Computed values

- GeS (germanium monosulfide), two-dimensional crystal, constrained to the GeSe lattice: PBE calculated Eg^dir 1.792 eV
- Hf3Zr2CN4 (R3m), +1% biaxial strain in the (10-10) plane: PBEsol average volume per atom 12 A^3/atom
- Ni2PtCo (#12): PBEsol (remark: doubtful: it includes the strain energy of another functional's geometry) formation enthalpy 0.0 eV/atom
- Ge3Si3N8 (#6), +1% isotropic strain within the (100) plane: PET-MAD-S 1.6+D3(BJ) (machine-learned potential) strain energy 2.829 meV per atom, average of the two in-plane principal stresses (tension taken as positive) 4.005 GPa
- La4B2N5 (#12), uniaxial strain ε = +1.6% along [100]: PBEsol maximum distance from La to its first-shell neighbors 3.006 Å, mean transverse strain ε_trans -0.429 %
- SnPbSb2 (#187): LDA average volume per atom 35 A^3/atom
- NiPtCoFe (#47): EAM (force field) bulk modulus 185 GPa
- BeSiN2 (beryllium silicon nitride) (#187): PET-OMat-S (machine-learned potential) formation enthalpy -0.2 eV/atom
- TaAg2AsO6 (#148): MACE-MPA-0 (machine-learned potential) lowest ω_opt(Γ) (< 0 if imaginary) 73.04 cm⁻¹
- LiCAF (LiCAF), -1% isotropic strain within the (0001) plane: PBE average volume per atom 12 A^3/atom; vs measured: unstrained LiCaAlF6 (P-31c): volume = 11.63 Å³/atom (diffraction)
- VSe (vanadium monoselenide) (#194): PBE (remark: not the ground state) density of states N(E) averaged over approximately EF ± 0.2 eV 0.740 states/eV per atom, average vF 2.415 10⁵ m/s, spin polarization near the Fermi level 51.57 %, largest atomic spin magnetic moment 2.005 μ_B
- B2 ZnGd, 4 GPa: PBE cell length a 3.530 Å, density 8.401 g/cc, mean NN distance 3.057 Å, average nearest-neighbor distance at the 8-coordinate Zn site 3.057 Å; vs measured: ZnGd (CsCl type, Pm-3m) at ambient pressure: a = 3.609 Å (298 K), density = 7.923 g/cm³ (powder, 302 K, X-ray diffraction)
- PtTiSTe3, two-dimensional crystal, both in-plane lattice constants changed by +1.5%: PBEsol mean NN distance 2.536 Å, out-of-plane distance between the outermost atoms 3.383 Å, distance from sulfur to the closest atom in its first coordination shell 2.368 Å, maximum distance from S to its first-shell neighbors 2.487 Å
- zircon lutetium orthovanadate, uniaxial strain ε = +3% along [001]: PET-OMat-S (machine-learned potential) average volume per atom 13 A^3/atom; vs measured: unstrained LuVO4 (I41/amd): volume = 12.80 Å³/atom (298 K, diffraction)
- InSb3Se3Te3, two-dimensional crystal: PBEsol (remark: doubtful) CBM depth below vacuum 4.8 eV
- AuCu3-type Pb3La, +1% isotropic strain within the (001) plane: PET-OMAD-S (machine-learned potential) average volume per atom 30 A^3/atom; vs measured: unstrained Pb3La (Pm-3m): volume = 30.16 Å³/atom (diffraction)
- V2Hf2Si3Ge (#6), +2.4% isotropic strain within the (001) plane: r2SCAN calculated band gap 0.0 eV
- Ca3PBi (Pmm2): PBE+D3(BJ) density of states N(E) averaged over approximately EF ± 0.2 eV 0.360 states/eV per atom
- GeTi3O8 (#65): PBE average volume per atom 10 A^3/atom
- In4YN5 (#87): r²SCAN+rVV10 calculated Eg^dir 1.036 eV
- ZnCd3Se4 (#6): HSE06@PBE calculated band gap 1.5 eV
- GaInScN3 (#156), -1.6% isotropic strain within the (10-10) plane: PBE (remark: doubtful) hole conductivity effective mass (directional harmonic mean) 0.657 m0
- AlGaCu2O4 (#164), (0001) in-plane biaxial strain of +3%, no out-of-plane cell relaxation: PBE0 calculated band gap 3.2 eV; vs measured: unstrained CuAl0.5Ga0.5O2 (alloy, R-3m): band gap = 2.84 eV (optical absorption)
- B6N5P (#8), +1.6% isotropic strain within the (001) plane: rev-vdW-DF2 average volume per atom 11 A^3/atom
- Zn3HgS4 (#156): PET-OMat-S+D3(BJ) (machine-learned potential) bulk modulus 70 GPa
- TaSe2 (tantalum diselenide) (#194): LDA density of states N(E) averaged over approximately EF ± 0.2 eV 0.791 states/eV per atom
- CdGeO2 (#99), 1 GPa: LDA calculated Eg^dir 1.294 eV
- Ti2CSi (#25), +2.4% isotropic strain within the (001) plane: r2SCAN density of states N(E) averaged over approximately EF ± 0.2 eV 0.494 states/eV per atom, average vF 2.510 10⁵ m/s
- PtPdS2 (#160): optB88-vdW calculated band gap 0.0 eV
- HfW3S8 (#187): GFN1-xTB (tight binding) GH 28.33 GPa, polycrystalline Young's modulus (Hill) 73.08 GPa, elastic stiffness constant C11 165.5 GPa, elastic stiffness constant C12 51.80 GPa, elastic stiffness constant C13 15.20 GPa
- Ti2Hf4C3N3 (#6): PBE formation enthalpy -1.4 eV/atom
- Ba3SrTa2O9 (P-3m1): LDA (remark: doubtful: it includes the strain energy of another functional's geometry) formation enthalpy -3.3 eV/atom